Within r2SCAN meta-GGA, Mg3Al4Mo(HPO4)4(PO4)4·8H2O (P1) (remark: the magnetic order is undecided) is found to have a net moment of 0.03 μB/atom.

TlPd2Se3 (P-3m1, no. 164) (element: Tl) was studied in r²SCAN+rVV10, harmonic, where its lowest optical phonon at Γ (negative if imaginary) by r2SCAN equals 51 cm⁻¹, its highest phonon at Γ without the LO shift by r2SCAN equals 235 cm⁻¹, its lowest phonon among the waves that double the cell (negative if imaginary) by r2SCAN equals 30 cm⁻¹, its most imaginary phonon (negative, or 0 if there is none) by r2SCAN equals 0 cm⁻¹, its top of the phonon spectrum by r2SCAN equals 239 cm⁻¹ and its mean phonon frequency by r2SCAN equals 138 cm⁻¹.

Interstitial Fe in Ga7Te10 (R32) was studied in r²SCAN+rVV10, against HSE06's band edges, where its defect's donor level, below the conduction-band bottom equals 0.35 eV, its defect's acceptor level, above the valence-band top equals 1.24 eV and its defect's deepest level, from the nearer band edge equals 0.50 eV.

Within r2SCAN meta-GGA, Pd5Pb2 (112) (P4/mmm, no. 123) is found to have an adsorption energy of whole H2O in r2SCAN of -0.38 eV.

DyPtAs (11-28) (P6_3/mmc, no. 194) was studied in r2SCAN meta-GGA, where its surface energy equals 1.12 J/m2.

Within r²SCAN+rVV10, TiNbMo (Fmm2, no. 42) is found to have an energy of formation of -0.02 eV/atom.

Within r²SCAN+D4, Si2TeS (Pmc21) is found to have a calculated band gap of 0.00 eV.

Ba6GeO2 (001) (C2/m, no. 12) was studied in RPBE, where its adsorption energy of whole N2 in RPBE equals -0.95 eV.

Within HSE06 hybrid DFT, Tl2Hg3Se4 (C2/c) is found to have a calculated band gap of 1.77 eV. As measured, Tl2Hg3Se4 (C2/c) has an optical gap of 1.57 eV (at an unstated temperature).

Within r2SCAN meta-GGA, Ca2Pd3 (Cmce, no. 64) is found to have a shear modulus of 27 GPa and a Young's modulus of 73 GPa.

A neutral lead vacancy defect in Pb4SnTe5 (R-3m, no. 166) (Pb-rich) was studied in r²SCAN+rVV10, where its defect formation energy equals 1.39 eV.

Within r2SCAN meta-GGA, NaMg4P3 (R-3m) is found to have an energy of formation of -0.77 eV/atom.

Li9Mn7O16 (P-1, no. 2) was studied in r²SCAN+U, where its density equals 4.10 g/cm³ and its energy above competing phases equals 29 meV/atom.

A neutral La vacancy in LaRuIn5 (P4/mmm) was studied in r2SCAN meta-GGA, where its change of the net moment by a vacancy equals 0.00 μB.

Within r2SCAN meta-GGA, the (11-20) surface of Ca4FeO6 (R-3c) is found to have a surface energy of 0.80 J/m2.

ZnSnSb2 (101) (I-42d, no. 122) was studied in r²SCAN+rVV10, where its surface energy equals 0.71 J/m2.

Nd3AlC (Pm-3m) was studied in r2SCAN meta-GGA, where its volume equals 26.6 Å³/atom.

K2Si2O5 (C2/c, no. 15) was studied in r2SCAN meta-GGA, where its volume equals 16.0 Å³/atom. Experiment gives K2Si2O5 (Cc) a volume of 15.15 Å³/atom (150 K, diffraction).

MgAl(HPO4)(PO4)·2H2O (P2_1, no. 4) was studied in r2SCAN meta-GGA, where its density equals 2.46 g/cm³, its energy above competing phases equals 8 meV/atom and its cohesive energy equals 4.87 eV/atom.

Within HSE06 hybrid DFT, wurtzite SiC is found to have a complexity factor of the electrons in HSE06 of 2.1, an electron mass in HSE06, in the lightest direction of 0.25 mₑ, an electron mass in HSE06, in the heaviest direction of 0.42 mₑ, an assured complexity factor of the electrons in HSE06 of 2.1 and an assured density-of-states mass of the electrons in HSE06 of 0.56 mₑ.

Within the study of adsorption in HSE06 (starting from r²SCAN's structures), Nb3As (211) (Pm-3n, no. 223) is found to have an adsorption energy of O by HSE06 of -2.518 eV.

Within HSE06 hybrid DFT, Bi2O2Se (I4/mmm, no. 139) is found to have a volume of 18.4 Å³/atom. Experiment gives it a volume of 18.49 Å³/atom (diffraction).

Ho2Be2SiO7 (P-42_1m, no. 113) was studied in HSE06 hybrid DFT (remark: 4f levels left out), where its calculated band gap equals 6.90 eV.

GeSb2Te4 (R3m, no. 160) was studied in HSE06 hybrid DFT, where its calculated least direct gap equals 0.45 eV and its calculated band gap with spin-orbit coupling equals 0.00 eV.